1. orthorhombic Y-Nb-Sn compound YNb6Sn6 (Immm): r2SCAN cell volume per atom 21 A^3/atom [expt.: YNb6Sn6 (P6/mmm): volume 20.92 Å³/atom (293 K, diffraction)]
2. tetragonal Cs3Ge2Br7 (I4/mmm): r2SCAN+rVV10 cell volume per atom 36 A^3/atom
3. Mn3Pd5Sn2 (R-3m): r2SCAN cell volume per atom 16 A^3/atom
4. cubic Mn-Ni-In compound MnNi4In (F-43m): r2SCAN cell volume per atom 13 A^3/atom
5. monoclinic cesium copper mercury sulfide CsCuHgS2 (P2/c): r2SCAN+rVV10 cell volume per atom 27 A^3/atom
6. monoclinic bismuth antimonide BiSb11 (Cm): r2SCAN+rVV10 cell volume per atom 31 A^3/atom
7. RaPo (Fm-3m): r2SCAN+rVV10 cell volume per atom 50 A^3/atom
8. tetragonal Ca-Mg-Zn-Ga compound Ca2MgZn3Ga4 (P-4m2): r2SCAN cell volume per atom 20 A^3/atom
9. tetragonal Mn-Ni-Cu compound Mn3Ni12Cu (P4/mmm): r2SCAN cell volume per atom 11 A^3/atom
10. orthorhombic LaSe2F (Imma): r2SCAN cell volume per atom 23 A^3/atom
11. FrCs8 (I4/mmm): r2SCAN cell volume per atom 123 A^3/atom
12. tetragonal Rh2AsO6 (P4_2/mnm): r2SCAN cell volume per atom 10 A^3/atom
13. antiperovskite SnFe3N: r2SCAN cell volume per atom 12 A^3/atom
14. monoclinic lithium neptunium bromide LiNpBr5 (C2/c): r2SCAN+U cell volume per atom 36 A^3/atom
15. rhombohedral yttrium silver tin sulfide Y3Ag4SnS8 (R-3m): r2SCAN cell volume per atom 21 A^3/atom
16. tetragonal Ru-Pd-Al compound RuPdAl2 (P4/mmm): r2SCAN cell volume per atom 14 A^3/atom